Computed values

When Ti4CuO2 (Cmcm, orthorhombic) is calculated with DFT (r2SCAN), the bulk modulus B0 is 193 GPa.

We ran DFT (r2SCAN) on antiperovskite trisodium oxybromide and found that its bulk modulus B0 is 36 GPa. As measured, Na3OBr (Pm-3m) has a bulk modulus of 58.6 GPa (cubic).

When Heusler MgNi2Sn is calculated with DFT (r2SCAN), the bulk modulus B0 is 130 GPa.

We ran DFT (r2SCAN) on α-NbO2 (I41/a) and found that its bulk modulus B0 is 237 GPa. In the lab, NbO2 (I41/a) shows a bulk modulus of 230 GPa (distorted rutile (alpha), powder, equation of state from x-ray diffraction).